First-principles data

compound	space group	system	method	remark	result	observed
trigonal VTe₂	P3̄m1	-	LDA+SOC	-	electronic DOS in a window of about ±0.4 eV centered on the Fermi energy 1.009 states/eV per atom; highest spin moment of any atom 1.024 μB; largest orbital moment magnitude on any atom 0.016 μB	-
hexagonal PdNi₃	P6₃/mmc	-	PBEsol	-	heat of formation 0.1 eV per atom	-
trigonal ZrNiAuAl	P3̄m1	-	PET-OMat-S (machine-learned potential)	-	isotropic shear modulus μ (Hill approximation) 54.43 GPa; Young's modulus (Voigt–Reuss–Hill average) 144.2 GPa; C11 217.0 GPa; C12 108.3 GPa; C13 93.97 GPa; C33 212.3 GPa	-
tetragonal Fe₂CoPt₂Ni	P4mm	-	MACE-MPA-0 (machine-learned potential)	-	heat of formation -0.1 eV per atom	-
tetragonal ordered Ta₀.₅Nb₀.₅Mo₄	P4/m	superlattice with 1/1 periodicity	SevenNet-0 (machine-learned potential)	-	incompressibility 232 GPa	-
L10 CoPt	-	-	RPA@PBEsol	doubtful: it includes the strain energy of another functional's geometry	heat of formation -0.2 eV per atom	-
TaAlSi	Pmn21	2 + 2 superlattice	TM	-	electronic DOS in a window of about ±0.4 eV centered on the Fermi energy 0.336 states/eV per atom	-
cubic Ca₃SiO	Pm3̄m	-	r2SCAN	-	mean atomic volume 21 A^3/atom	Ca3SiO (Pnma): volume = 20.98 Å³/atom (diffraction)
orthorhombic FeReAu₂Ga₄	Pmm2	superlattice with 1/1 periodicity	PBEsol	-	electronic DOS in a window of about ±0.4 eV centered on the Fermi energy 0.580 states/eV per atom; spin polarisation in the vicinity of the Fermi level -29.55 %; highest spin moment of any atom 1.813 μB	-
C15 ScAl2	Fd-3m	-	PBEsol	-	incompressibility 93 GPa	-
tetragonal Mg₂RuAg	P4/mmm	-	r²SCAN+SOC	-	electronic DOS in a window of about ±0.4 eV centered on the Fermi energy 0.492 states/eV per atom	-
cubic Ni₆MnBi	Fm3̄m	superlattice with 1/1 periodicity	LDA	-	mean atomic volume 12 A^3/atom	-